DFT results

Calculations on C6H4S4 (space group P-1, #2) with rVV10 (remark: doubtful) yield a mean electron mass of 2.98 electron masses.
Calculations on Au9Li (space group Pmmm) with optB88-vdW (remark: doubtful: it includes the strain energy of another functional's geometry) yield an energy of formation of -0.10 eV per atom.
With GFN1-xTB (tight binding), we obtain for hexagonal diamond Si (space group P63/mmc) an elastic constant C44 of 34.63 GPa, a Poisson's ratio (Hill average) of 0.272, a Vickers hardness (empirical estimate) of 6.741 GPa, a longitudinal speed of sound in a polycrystal of 8.201 km/s, a transverse speed of sound in a polycrystal of 4.592 km/s and an elastic Debye temperature of 542.8 K. In experiments on Si (Fd-3m), the Poisson's ratio is 0.27 (single crystal, in (100) plane), the Vickers hardness is 12 GPa, the longitudinal speed of sound is 8.43 km/s (approximate), the transverse speed of sound is 5.41 km/s and the Debye temperature is 640 K (bulk value).
Calculations on Zr5Ni4Al (space group P4/m) (+1.6% uniaxial strain along [110]) with LDA (VWN) yield a density of states within about 0.2 eV of the Fermi level of 0.716 states/eV per atom.
Calculations on C14H24N2NiO15P4 (space group C2/c, #15) with HSE06 yield a largest spin moment on one atom of 1.721 μB.
Calculations on Cr2TiVN4 (space group Cm, #8) (at the lattice parameters of Cr2TiNbN4) with PBEsol yield a density of states within about 0.4 eV of the Fermi level of 0.456 states/eV per atom and a largest spin moment on one atom of 2.164 μB.
Calculations on LaCoIn6 (space group P4/mmm, #123) with HSE06 yield a lowest optical phonon at the zone centre (negative if imaginary) of 19.72 cm⁻¹.
Calculations on Hg2Zn5S7 (space group R3m, #160) with r²SCAN+rVV10 yield a volume of 21.0 Å³ per atom.
Calculations on MgAl2O4 (space group R3m, #160) (uniaxially strained by -3.6% along [11-20]) with rigid-ion Morse (force field) yield a volume of 9.2 Å³ per atom. Experiment gives unstrained MgAl2O4 (Fd-3m) a volume of 9.42 Å³/atom (diffraction).
With rVV10, we obtain for Kr (space group R-3m, #166) a computed smallest direct gap of 6.751 eV. When Kr (solid, Fm-3m) is measured, the band gap is 11.61 eV.
With LDA, we obtain for AlAuB4 (space group P6/mmm, #191) (at the lattice parameters of MgAuB4) a density of states within about 0.2 eV of the Fermi level of 0.143 states/eV per atom.
Calculations on ThRhAs (space group P-42m, #111) with r2SCAN yield an energy of formation of -0.76 eV per atom.